Crystal	Space group	Case	Method	Remark	Result	measured
PbHgS$_2$	P3m1, no. 156	-	HSE	-	density ρ 6.434 g cm⁻³; average nearest-neighbor distance 2.641 Å; a 4.222 Å; cell length c 23.67 Å; mean bond length between the Pb site and its 4 nearest neighbours 2.870 Å	-
Sc$_3$Pd$_2$Au	P4/mmm, no. 123	-	GGA-PBEsol	-	compression modulus 121 GPa	-
BaPtWO$_6$	P312, no. 149	-	PET-OMAD-S (machine-learned potential)	-	compression modulus 91 GPa	-
Nb$_2$RuCu	Fm$\bar{3}$m, no. 225	-	BEEF-vdW	-	density of states within about 0.2 eV of the Fermi energy 1.345 states/eV per atom; mean Fermi velocity ⟨v$_F$⟩ 2.415 10⁵ m/s; Drude plasma energy ħω_p averaged over directions 4.755 eV; orientation-averaged ρλ product 7.111 10⁻¹⁶ Ω m²	-
GaAl2BN4	I-42m	at 3 GPa	GGA-PBEsol	without LO-TO splitting	highest Γ-point phonon frequency 825 1/cm	-
Nb$_2$TiMo$_4$	R3m, no. 160	-	SevenNet-l3i5 (machine-learned potential)	-	compression modulus 209 GPa	-
dicobalt silicide (Co$_2$Si)	P$\bar{6}$2m, no. 189	-	BEEF-vdW	-	atomic volume 11.3 Å3/atom	Co2Si (Pnma): volume = 10.89 Å³/atom (diffraction)
Ni$_2$PdO$_4$	Cmmm, no. 65	-	r²SCAN	not the ground state	mean Pd–neighbor distance (6 nearest neighbors) 1.995 Å	-
BaScCuSe$_3$	Cmcm, no. 63	-	GGA-PBEsol	without LO-TO splitting	highest Γ-point phonon frequency 249 1/cm	-
CoAl	P213	-	r²SCAN	-	density ρ 6.066 g cm⁻³; average nearest-neighbor distance 2.356 Å; a 4.548 Å; mean bond length between the Co site and its 13 nearest neighbours 2.603 Å	CoAl (B2, Pm-3m): density = 6.14 g/cm³ (from lattice parameters)
TiRu$_2$Ni	P4/mmm, no. 123	-	HSE	-	second-order elastic constant C$_{13}$ 226.9 GPa; second-order elastic constant C$_{33}$ 315.0 GPa; second-order elastic constant C$_{44}$ 167.3 GPa; VRH Poisson's ratio 0.312; longitudinal sound velocity v$_l$ (polycrystalline) 6.425 km/s; v$_t$ (polycrystal) 3.359 km/s	-
Ga4Se3S5	P1	+2.4% biaxial strain in the (001) plane	HSE	-	computed direct gap E$_g$,dir 1.910 eV	-